Computed values

Calculations on the (100) surface of matlockite PbFCl in P4/nmm (8.0 Å film) with DFT (LDA) yield an E_surf of 0.42 J/m2.
With DFT-r2SCAN, we obtain for a (11-20) slab of lead tin selenide Pb2SnSe3 in P-3m1 (d_slab = 4.3 Å) a valence band maximum below the vacuum level of 4.77 eV.
Calculations on Y2GeSiO7 in Cm with DFT-PBEsol yield a bulk modulus B0 of 134 GPa.
Calculations on Si4Ge3C in P-43m with PW91 yield a DOS within ~0.4 eV of EF of 0.095 states/eV per atom.
With DFT-PBEsol, we obtain for P_Ge in Si4C3Ge in Amm2 (1 in every 4 substituted) a DOS within ~0.4 eV of EF of 0.134 states/eV per atom.
Calculations on a 2D sheet of β-gallium(II) sulfide (1 ML) with PBE+D3(BJ) yield a valence band maximum below the vacuum level of 6.26 eV. Experiment gives GaS (P63/mmc) an ionisation energy of 6.5 eV (ultraviolet photoemission in ultrahigh vacuum).
With DFT-PBEsol, we obtain for a 2D sheet of GeSSe a work function of 5.82 eV.
Calculations on Na6AsPS4Se4 in P1 with DFT (LDA) yield a conduction-band effective mass of 0.48 mₑ.
With WC, we obtain for dhcp aluminum (0001) (d_slab = 7.0 Å) (remark: doubtful) a DOS within ~0.2 eV of EF of 0.301 states/eV per atom.
With DFT-r2SCAN, we obtain for a (100) slab of titanium vanadium nitride Ti5VN6 in C2/m (d_slab = 6.3 Å) a DOS within ~0.2 eV of EF of 0.422 states/eV per atom.
With DFT-PBEsol, we obtain for neutral Vac_Mg in MgGa2GeN4 in I-4 (supercell size: 32 atoms) a net spin magnetic moment per cell of 2 μB and a largest atomic spin magnetic moment of 0.347 μB.
Calculations on the (010) surface of HfZrTiN3 in Imm2 (9.0 Å film) with MACE-MPA-0 (machine-learned potential) yield an E_surf of 1.33 J/m2.
Calculations on Cu substituting for Co in fluorite-type CoSi2 in Fm-3m (1 in 8) with DFT-PBE yield a lattice parameter a of 5.381 Å, an average of the 8 shortest interatomic distances from the doping site of 2.403 Å and a relative change in volume per atom of 1.225 %.
Calculations on neutral Vac_Ti in rutile (titania) (supercell size: 24 atoms, chemical potential limit: O-rich) with DFT-PBE (remark: doubtful: it includes the strain energy of another functional's geometry) yield an E_f of 5.36 eV.
Calculations on a (100) slab of ruthenium nickel germanide RuNiGe2 in Pmn21 (d_slab = 4.7 Å) with DFT-PBEsol yield an average nearest-neighbor distance of 2.368 Å, a z_max − z_min of the slab's atomic positions of 3.114 Å and a shortest interatomic distance d_min of 2.341 Å.
Calculations on neutral In_Al (site 2 of 2) in indium aluminum antimonide InAl2Sb3 in P3m1 (supercell size: 24 atoms) with HSE06@PBE yield a computed largest Eg near the Fermi energy of 1.057 eV and a computed occupied-unoccupied gap of 1.057 eV.
With PET-MAD-S 1.6 (machine-learned potential), we obtain for Sn substituting for Ga in GaAlBi2 in P-4m2 (1 in 8) a substitution energy of 0.29 eV.
Calculations on OsSbS (001) in P21/c (d_slab = 11.6 Å) with DFT-PBEsol yield an average nearest-neighbor distance of 2.378 Å, a z_max − z_min of the slab's atomic positions of 9.838 Å and a shortest interatomic distance d_min of 2.241 Å.
With DFT-PBEsol, we obtain for orthorhombic indium monosulfide an atomic volume of 23.1 Å³ per atom. Experimentally, it has a volume of 23.29 Å³/atom (diffraction).
Calculations on the hafnium tungsten oxide HfWO4 in P21 with PET-MAD-S 1.6 (machine-learned potential) yield a bulk modulus B0 of 202 GPa.
Calculations on neutral Ge_Mo in MoGeSi in Pnma (24-atom host supercell, chemical potentials taken from the elemental phases) with SevenNet-0 (machine-learned potential) (remark: doubtful: it relaxed to a cell whose proportions differ from the given one's by over 8%) yield an E_f of 2.06 eV.
Calculations on B_C in Si3C2Ge in Imm2 (25% B-doped) with SCAN yield a DOS within ~0.4 eV of EF of 0.061 states/eV per atom.
With DFT-PBE, we obtain for the (001) surface of monoclinic GaAlO3 in C2/m (5.6 Å film) (remark: doubtful: it includes the strain energy of another functional's geometry) an E_surf of 0.76 J/m2.
With DFT-PBEsol, we obtain for HfTi2SiO8 in Pm a formation energy of -3.11 eV atom⁻¹.
Calculations on neutral Vac_N in GaAlNAs in P3m1 (36-atom host supercell, chemical potentials taken from the elemental phases) with DFT (LDA) (remark: doubtful: it includes the strain energy of another functional's geometry) yield an E_f of 1.84 eV.
With DFT-PBEsol, we obtain for the magnesium zinc oxide Mg3ZnO4 in Pm-3m an atomic volume of 9.5 Å³ per atom.
Calculations on CaCu5-type lanthanum pentanickel in P6/mmm with optB86b-vdW yield a magnetization M of 0.21 μB/atom.
With DFT-PBE, we obtain for Si_As in Nb2AsP in Imm2 (1 in every 9 substituted) a lattice parameter a of 3.385 Å, a lattice constant b of 3.434 Å, a c of 11.57 Å, an average of the 6 shortest interatomic distances from the doping site of 2.605 Å and a relative change in volume per atom of -0.237 %.
Calculations on SiSn in R-3m with DFT-PBEsol yield a formation energy of 0.22 eV atom⁻¹.
With DFT-PBEsol, we obtain for neutral Vac_Al in Ni6AlBi intermetallic in P4/mmm (32-atom host supercell, chemical potentials taken from the elemental phases) an E_f of 4.03 eV.
Calculations on As_Se (site 1 of 4) in tungsten molybdenum rhenium selenide W2MoReSe8 in Pmm2 (1 in every 16 substituted) with r²SCAN+D3(BJ) yield a lattice parameter a of 3.318 Å, a lattice constant b of 12.73 Å, a c of 5.721 Å, an average of the 3 shortest interatomic distances from the doping site of 2.540 Å and a relative change in volume per atom of -1.559 %.
Calculations on a (010) slab of platinum nickel germanide PtNiGe2 in Pmc21 (d_slab = 12.1 Å) with r²SCAN+rVV10 yield a DOS within ~0.2 eV of EF of 0.536 states/eV per atom.